DFT results

| Formula | Space group | Case | measured | Theory | Remark | Calculated energy band gap [eV] |
|---|---|---|---|---|---|---|
| Si6CSn2Ge3 | #5 | -1.6% equibiaxial strain in (001) | - | SCAN | doubtful: the gap is so narrow that the bands may be crossed or inverted | 0.09 |
| In4Sn3Pb | #21 | - | - | HSE06 | - | 0.00 |
| ilmenite-type MnNiO3 | - | -3% equibiaxial strain in (0001) | MnNiO3 (rhombohedral, R-3): band gap 2.2 eV (nanostructure, UV-visible absorption) | HSE06 | - | 3.63 |
| InTaO4 (indium tantalate) | #88 | - | - | r²SCAN | - | 3.18 |
| CuPN2 | I-42d | +1.5% uniaxial strain along [110] | - | HSE06 | - | 3.30 |
| K3BAsP | #9 | - | - | HISS | - | 2.45 |
| ZnCu2Cl4 | I-42m | at 16 GPa | - | HSE06 | - | 3.44 |
| BaCu2Se2 | #164 | - | BaCu2Se2 (Pnma): band gap 1.63 eV (diffuse reflectance) | HSE06 | - | 1.67 |
| Li4ZrS4 | #121 | - | - | PBEsol | - | 2.81 |
| VZrTaO6 | P42nm | - | - | PBEsol+DMFT | - | 1.55 |
| Cu2MnSiSe4 | Fmm2 | - | - | HSE06 | - | 1.82 |
| SrLaAu2Ga2 | #164 | - | - | HSE06 | - | 0.00 |
| BaO2 (barium peroxide) | #225 | - | - | HISS+SOC | doubtful: the run may have ended in a false, metastable or unconverged electronic or spin state | 0.00 |
| RuN2 (ruthenium dinitride) | #58 | - | - | HSE06 | - | 0.00 |
| YScN2 | #156 | - | - | HSE06 | - | 0.94 |
| Li2AgBiBr6 | R3 | - | - | optB88-vdW | - | 2.54 |
| LiCuIn2Te2Se2 | #42 | - | - | r²SCAN | - | 0.41 |
| Hf3Pt2SSe9 | #156 | uniaxially strained by +0.5% along [1-100] | - | r2SCAN+rVV10 | - | 0.46 |
| WMo2Se2Te4 | #156 | +2% (0001) biaxial strain, out-of-plane dimension fixed | - | HSE06 | - | 0.64 |
| Cd4Hg2Se4TeS | #8 | - | - | r2SCANh+SOC | - | 0.65 |
| W10AgAu | #12 | same cell size and shape as Ta10AgAu | - | PBEsol | - | 0.00 |
| Ca2La2Ir3RuSn4 | #42 | - | - | r²SCAN | - | 0.00 |
| HfZr2NiRu2 | #107 | - | - | PBEsol | - | 0.00 |
| CaMoO4 (calcium molybdate) | #63 | - | CaMoO4 (tetragonal scheelite, I41/a): band gap 3.79 eV (powder, UV-vis diffuse reflectance) | r²SCAN | - | 4.16 |
| ZrGe2O6 | #162 | - | - | r2SCANh | - | 5.08 |
| CdAs2 | I4122 | -2.4% uniaxial strain along [110] | unstrained CdAs2 (I4122): band gap 1.0 eV (approximate value, crystalline) | HSE06 | - | 0.80 |
| InB3N3As | #160 | - | - | HISS+SOC | doubtful | 0.56 |
| Ir2Rh2Cu | #8 | - | - | LDA (VWN) | - | 0.00 |
| ordered LiZnAs0.5P0.5 | #8 | uniaxially strained by -1.2% along [100] | - | HSE06 | - | 1.66 |
| L12 Au3Cu | - | +2% equibiaxial strain in (110) | unstrained Au3Cu (ordered L1_2, Pm-3m): band gap 0 eV (metallic, no gap) | HSE06 | - | 0.00 |
| CuSiO3 (copper metasilicate) | #51 | uniaxial ε_[010] = +3%, ε_⊥ = 0 | unstrained CuSiO3 (dehydrated dioptase, R-3): band gap 3.52 eV (powder, 300 K, UV-VIS reflectance) | LC-ωPBE | not the ground state | 9.02 |
| Pd2P | #225 | - | - | HSE06 | - | 0.00 |